Simulation summary

The (11-20) surface plane of GaAlNAs [P3m1] (10.6 Å thick film) was studied in DFT-r2SCAN, where its electron affinity equals 4.02 eV.
Within DFT-PBEsol, the (010) surface plane of Ni2GeSi [Pmc21] (5.7 Å thick film) is found to have a work function of 4.45 eV.
A two-dimensional crystal of Ti2CO2 [I-4m2] (1 layer thick) was studied in GLLB-SC, where its calculated band gap equals 2.18 eV.
A neutral H interstitial in wurtzite AlN [P63mc] (48-atom cell, Al-rich) was studied in DFT-PBEsol, where its formation energy equals 2.67 eV.
The (100) surface of TaVO5 [Pmn21] (9.4 Å film) was studied in DFT-PBE, where its mean distance to the nearest neighbour equals 1.763 Å, its distance between the film's outermost nuclei equals 8.414 Å and its shortest distance between two atoms equals 1.594 Å.
WAs2 [C2/m] was studied in DFT-PBEsol, where its density of states within about 0.2 eV of the Fermi level equals 0.413 states/eV per atom.
Within DFT (LDA), the (100) surface plane of MnFeGe2 [P21] (4.6 Å thick film) is found to have a density of states within about 0.2 eV of the Fermi level of 0.718 states/eV per atom, a spin polarisation near the Fermi level of -41.79 % and a largest spin moment on one atom of 3.030 μB.
A two-dimensional crystal of Bi2Te2Se [R-3m] (1 layer thick) was studied in DFT (LDA), where its ionization energy equals 5.53 eV.
Within DFT-PBE, the (010) surface plane of Na2Bi2S3Te [Cm] (4.2 Å thick film) is found to have an electron affinity of 2.83 eV.
PtSSe [P-3m1] was studied in PBE+D3(BJ), where its volume equals 18.5 Å³ per atom.
Within DFT-PBEsol, the (010) surface plane of BeHgZnTe3 [Cm] (8.5 Å thick film) is found to have an electron affinity of 3.58 eV.
Within rev-vdW-DF2, a sheet of gamma-GaSe [R3m] (3 layers) is found to have a calculated band gap of 1.10 eV. As measured, GaSe (R3m) has a band gap of 3.5 eV (film, doped, 1 layer, 77 K, Scanning tunnelling spectroscopy).
The (11-20) surface plane of PbSnSeTe [R3m] (6.7 Å thick film) was studied in MACE-MPA-0 (machine-learned potential), where its surface energy equals 0.33 J/m².
Zr3TaC4 [Pm-3m] was studied in DFT (LDA), where its density of states within about 0.4 eV of the Fermi level equals 0.225 states/eV per atom.
The (11-20) surface plane of Cd5SeTe4 [R3m] (9.2 Å thick film) was studied in SevenNet-0 (machine-learned potential), where its surface energy equals 0.16 J/m².
Within optB88-vdW, CsNiCl3 [P63/mmc] is found to have a largest spin moment on one atom of 1.413 μB. Experiment gives CsNiCl3 (P63/mmc) an ordered moment of 1.04 μB (for Ni, neutron scattering).
A two-dimensional crystal of SnGeBi4Te8 [C2/m] (1 layer thick) was studied in rev-vdW-DF2, where its mean distance to the nearest neighbour equals 3.056 Å, its height between the outermost atoms equals 11.22 Å, its lattice constant a equals 4.372 Å and its lattice constant b equals 7.588 Å.
A (110)-oriented film of HgTe (thickness ~12 Å, Se replacing the outermost Te atoms) was studied in DFT-PBEsol, where its ionization energy equals 5.08 eV.
Within HSE06+D3(BJ), Al2B2AsP2Sb [P1] is found to have a calculated band gap of 0.00 eV.
Ge5C3 [P-43m] was studied in PET-OMat-S (machine-learned potential), where its bulk modulus equals 125 GPa.
Within r2SCAN+SOC, In-site Ga (Ga_{In}) in Mo6InAs [Pm-3] (1 out of 4) is found to have a density of states within about 0.4 eV of the Fermi level of 0.499 states/eV per atom.
Nb2VSn [Ama2] was studied in DFT-PBE, where its mean distance from Nb to its 14 nearest neighbours equals 3.032 Å.
Within DFT-r2SCAN, AgAl5 [C2/m] is found to have a shortest distance between two atoms of 2.789 Å.
Ba3In2O6 [I4/mmm] was studied in MACE-MPA-0+D3(BJ) (machine-learned potential), where its formation energy equals -2.37 eV per atom.